r2SCAN predicts that β-silicon nitride (+1.5% (0001) biaxial strain) has a calculated smallest valence-to-conduction band gap at the same k-point of 5.058 eV. As measured, unstrained Si3N4 (Fd-3m) has a band gap of 5.05 eV.
PBE gives Nb$_{2}$VRe (space group P2/m, No. 10) a density of electronic states g(E) within roughly 0.2 eV on either side of the Fermi level of 0.731 states/eV per atom and an average Fermi velocity of 5.234 10⁵ m/s.
PBEsol gives TaVO$_{5}$ (space group Pnma, No. 62) (-1.2% (001) biaxial strain) (remark: doubtful) a harmonic average of the effective mass of holes over crystal directions of 1.918 m_e.
LDA gives RhPd (space group P4/mmm) (-1.2% uniaxial strain along [110]) a calculated bandgap energy of 0.00 eV.
PBE gives HfZrNbN$_{3}$ (space group P-3m1, No. 164) (+3% (0001) biaxial strain) a density of electronic states g(E) within roughly 0.4 eV on either side of the Fermi level of 0.358 states/eV per atom.
PBEsol gives GeSiCSn (space group Pmm2, No. 25) a density of electronic states g(E) within roughly 0.2 eV on either side of the Fermi level of 0.284 states/eV per atom and an average Fermi velocity of 8.200 10⁵ m/s.
mBJ predicts that Zr$_{3}$HfO$_{8}$ (space group P-4m2, No. 115) ((001) in-plane biaxial strain of +2%, no out-of-plane cell relaxation) has a calculated smallest valence-to-conduction band gap at the same k-point of 4.952 eV.
PET-OMat-S (machine-learned potential) predicts that Fe$_{7}$Ni (space group C2/m, No. 12) (+2% (001) biaxial strain) has a ΔE vs. the undeformed cell of 8.937 meV per atom and a ⟨σ$_{∥}$⟩ (tension positive) of 6.081 GPa.
GW (G0W0 from PBE) predicts that 2H-lead iodide ((0001) in-plane biaxial strain of -3.6%, no out-of-plane cell relaxation) has a calculated bandgap energy of 2.87 eV. Experimentally, unstrained PbI2 (hexagonal, P-3m1) has a band gap of 2.3 eV (300 K, direct).
r2SCAN gives Co$_{2}$RhO$_{4}$ (space group Cm, No. 8) a largest local spin magnetic moment μ$_{spin}$ of 2.690 Bohr magnetons.
PBE gives Ti$_{5}$CN$_{4}$ (space group I4/m, No. 87) (+0.8% (001) biaxial strain) a density of electronic states g(E) within roughly 0.2 eV on either side of the Fermi level of 0.400 states/eV per atom, a ΔE vs. the undeformed cell of 2.144 meV per atom and a ⟨σ$_{∥}$⟩ (tension positive) of 4.480 GPa.
PBEsol gives marcasite-type RuAs2 (space group Pnnm) (+0.5% uniaxial strain along [010]) a mean atomic volume of 16.6 Å^3/atom. Experimentally, unstrained RuAs2 (Pnnm) has a volume of 16.61 Å³/atom (diffraction).